First-principles data

[DFT (PBE)] Ge3Si5 (P3m1), P substituting for Si (site 1 of 5), under -3% of biaxial strain in the (0001) plane, 1 in 20: unit cell dimension a = 3.809 angstrom, c = 13.03 angstrom, average distance from the dopant site to its 4 nearest neighbors = 2.369 angstrom, volume change per atom = -0.173 %
[DFT (PBE)] Li2HfWO6 (R3): unit cell dimension a = 5.207 angstrom, c = 13.94 angstrom
[DFT (PBEsol)] Ni3Sn2Sb2 (C2/m): unit cell dimension a = 12.09 angstrom, length of lattice vector b = 4.019 angstrom, c = 5.310 angstrom, crystal density = 8.771 g/cm3, mean NN distance = 2.575 angstrom, conventional unit cell angle β = 105.4 deg
[DFT (PBEsol)] HfGeO4 (I41/a), Ga incorporated on the Ge sublattice (GaGe), 1 of 4 replaced: unit cell dimension a = 4.869 angstrom, c = 10.41 angstrom, average distance from the dopant site to its 4 nearest neighbors = 1.858 angstrom, volume change per atom = 0.862 %
[DFT (PBEsol)] LaAuAl3 (I4mm), Si incorporated on the Al sublattice (SiAl) (4-fold site), 1 of 15 replaced: unit cell dimension a = 4.334 angstrom, c = 10.79 angstrom, average distance from the dopant site to its 4 nearest neighbors = 2.568 angstrom, volume change per atom = -0.808 %
[DFT (PBEsol)] rock-salt TiC, Hf incorporated on the Ti sublattice (HfTi), 1 of 16 replaced: unit cell dimension a = 4.316 angstrom, average distance from the dopant site to its 6 nearest neighbors = 2.205 angstrom, volume change per atom = 1.605 %
[DFT (r2SCAN)] ordered InP0.8As0.2 (Cm): unit cell dimension a = 7.279 angstrom, length of lattice vector b = 4.204 angstrom, c = 17.32 angstrom
[rev-vdW-DF2] GeBi2Te4 (R3m): unit cell dimension a = 4.353 angstrom, c = 41.69 angstrom, crystal density = 7.289 g/cm3, mean NN distance = 3.041 angstrom, average interlayer spacing = 13.90 angstrom; vs expt.: GeBi2Te4 (hexagonal, R-3m): density 7.54 g/cm³ (experimental density)
[DFT (PBEsol)] L12 Ni3Fe: unit cell dimension a = 3.488 angstrom; vs expt.: a = 3.545 Å (295 K)
[DFT (PBE)] NiMoP2 (P63/mmc): unit cell dimension a = 3.348 angstrom, c = 11.18 angstrom
[DFT (PBEsol)] VSe2, Sb incorporated on the vanadium sublattice (Sb_V) in a sheet, biaxially strained in plane by +1.6%, doped at 1 in 12 (remark: not the ground state): unit cell dimension a = 3.313 angstrom, out-of-plane distance between the outermost atoms = 3.238 angstrom, average distance from the dopant site to its 6 nearest neighbors = 2.607 angstrom, ΔA_atom/A_atom = 0.000 %
[DFT (PBE)] NaMnO2 (P-1): unit cell dimension a = 2.859 angstrom, length of lattice vector b = 3.256 angstrom, c = 5.578 angstrom
[r²SCAN+D3(BJ)] HfZrSe2Te2 (P3m1), I incorporated on the Se sublattice (ISe) (next to 3 Hf), 1 of 8 replaced: unit cell dimension a = 3.880 angstrom, c = 13.14 angstrom, average distance from the dopant site to its 3 nearest neighbors = 2.973 angstrom, volume change per atom = 1.354 %
[DFT (PBEsol)] SrMgSe2 (R-3m), Br incorporated on the Se sublattice (BrSe), -1.5% biaxial strain in the (0001) plane (cubic {111}), 25% Br substitution: unit cell dimension a = 4.063 angstrom, c = 22.84 angstrom, average distance from the dopant site to its 6 nearest neighbors = 3.477 angstrom, volume change per atom = 11.97 %
[DFT (PBEsol)] Ti3WSi8 (C2), Ni substituting for Si (next to 2 Si and 4 Ti), 1 in 24: unit cell dimension a = 3.506 angstrom, length of lattice vector b = 13.24 angstrom, c = 7.121 angstrom, average distance from the dopant site to its 6 nearest neighbors = 2.477 angstrom, volume change per atom = -0.789 %
[DFT (r2SCAN)] NbSi2C3 (P3m1), P substituting for C (next to 1 Nb and 3 Si), 1 in 12: unit cell dimension a = 3.190 angstrom, c = 8.258 angstrom, average distance from the dopant site to its 4 nearest neighbors = 2.250 angstrom, volume change per atom = 4.199 %
[DFT-LDA] γ-Fe2SiO4 (Fd-3m), Al incorporated on the Si sublattice (AlSi), 1 of 4 replaced: unit cell dimension a = 8.106 angstrom, average distance from the dopant site to its 4 nearest neighbors = 1.767 angstrom, volume change per atom = 0.960 %
[DFT (PBEsol)] CoNi2S4 (Fddd): unit cell dimension a = 9.239 angstrom, length of lattice vector b = 9.240 angstrom, c = 9.245 angstrom
[DFT (r2SCAN)] YAl2N3 (P21/m): unit cell dimension a = 5.660 angstrom, length of lattice vector b = 3.047 angstrom, c = 7.517 angstrom, crystal density = 4.741 g/cm3, mean NN distance = 2.020 angstrom, conventional unit cell angle β = 92.58 deg
[rVV10] graphite (C) (P63/mmc), substitutional B dopant (BC) (site 1 of 2), 1-in-48 doping, with +3% equibiaxial strain parallel to (0001): unit cell dimension a = 2.544 angstrom, c = 6.787 angstrom, average distance from the dopant site to its 3 nearest neighbors = 1.535 angstrom, volume change per atom = 0.643 %
[DFT (PBEsol)] Sc (Fm-3m), substitutional Zn dopant (ZnSc), 1 of 27 replaced: unit cell dimension a = 4.525 angstrom, average distance from the dopant site to its 12 nearest neighbors = 3.165 angstrom, volume change per atom = -1.799 %
[DFT (PBE)] ordered In0.5Al0.5Sb (R3m), As incorporated on the Sb sublattice (AsSb) (next to 3 Al and 1 In), 1 of 14 replaced: unit cell dimension a = 4.517 angstrom, c = 22.15 angstrom, average distance from the dopant site to its 4 nearest neighbors = 2.615 angstrom, volume change per atom = -1.630 %
[DFT-LDA] gamma-Ge3N4, vanadium incorporated on the Ge sublattice (4-fold site), 1 of 12 replaced: unit cell dimension a = 8.188 angstrom, average distance from the dopant site to its 4 nearest neighbors = 1.871 angstrom, volume change per atom = 0.464 %
[DFT (PBE)] CaCd2As2 (P-3m1): unit cell dimension a = 4.452 angstrom, c = 7.228 angstrom, crystal density = 5.552 g/cm3, mean NN distance = 2.807 angstrom, minimum distance between any two atoms = 2.739 angstrom; vs expt.: a = 4.391, c = 7.184 Å (CaAl2Si2 type, X-ray diffraction), density 5.74 g/cm³ (CaAl2Si2 type, X-ray density, X-ray diffraction)